DFT results

Calculations on Al₅GaP₆ (aluminum gallium phosphide) (P31m, trigonal) ((0001) plane strained biaxially by -0.8%) with r²SCAN+D3(BJ)-ATM yield a computed band-gap energy of 2.02 eV. With optB88-vdW, we obtain for Ge₈SSe₇ (Cm, monoclinic) (+2.4% (001) biaxial strain, out-of-plane dimension fixed) an average electron effective mass of 0.27 m_e. Calculations on galena (lead(II) sulfide) (Fm3̄m, cubic) with GW (G0W0 from PBE) yield a computed minimum direct energy gap of 0.604 eV. Experimentally, it has a smallest direct gap of 0.41 eV (rocksalt, 300 K). Calculations on Cu₂Ge (copper germanide) (P6₃/mmc, hexagonal) (pressure: 6 GPa) with GGA-PBE yield a lattice parameter along the a axis of 4.183 angstrom, a unit cell dimension c of 5.226 angstrom, a calculated density of 8.375 g cm⁻³, a ⟨d_NN⟩ of 2.481 angstrom and a ⟨d⟩ from the Ge site to its 11 NNs of 2.632 angstrom. With HSE06@PBE, we obtain for 2H-silicon carbide ((0001) plane strained biaxially by +1.5%) a computed band-gap energy of 3.33 eV. In experiments on unstrained SiC (2H, P63mc), the band gap is 3.2 eV. With GGA-PBEsol, we obtain for TaNbN2 (Cm) (-1.2% uniaxial strain along [001]) a computed band-gap energy of 0.00 eV. With PBE+D3, we obtain for SnCdO₂ (tin cadmium oxide) (P4mm, tetragonal) (fixed SnZnO₂ cell) an average electron effective mass of 0.36 m_e. With r²SCAN, we obtain for cobalt arsenide (P6₃mc, hexagonal) (remark: doubtful) an average volume per atom of 14.9 Å³/atom. Experiment gives CoAs (Cmcm) a volume of 13.43 Å³/atom (diffraction). With PET-MAD-S 1.6 (machine-learned potential), we obtain for NaBaGaF₆ (sodium barium gallium fluoride) (P312, trigonal) a bulk modulus K of 52 GPa. Calculations on AuHgPbAs₂ (gold mercury lead arsenide) (Cm, monoclinic) with GGA-PBEsol yield an average volume per atom of 23.6 Å³/atom. Calculations on HfCrN₂ (hafnium chromium nitride) (P6̄m2, hexagonal) (fixed HfTiN₂ cell) with HSE yield a max. atomic spin moment m_s of 2.522 Bohr magnetons. With GGA-PBEsol, we obtain for NbS₂Se₂Tl₃ (Fmm2, orthorhombic) a ΔE_f of -0.57 eV/atom. Calculations on the Hf-Co-Ga compound HfCoGa₅ (P4/mmm, tetragonal) with GGA-PBE yield a density of states N(E) averaged over approximately E_F ± 0.2 eV of 0.376 states/eV per atom. Calculations on the Ru-Ni-Al compound RuNiAl₂ (P4/mmm, tetragonal) with PET-OMat-S (machine-learned potential) yield a ΔE_f of -0.69 eV/atom. With PBE+D3(BJ), we obtain for SSeW (P3̄m1, trigonal) (under uniaxial strain of -0.75% in the [112̄0] direction) an average strain perpendicular to the loading direction of 0.118 %. Calculations on BTO (Pm3̄m, cubic) with PET-OMat-S (machine-learned potential) yield an average volume per atom of 13.1 Å³/atom. Experiment gives BaTiO3 (Pm-3m) a volume of 13.14 Å³/atom (298 K, diffraction).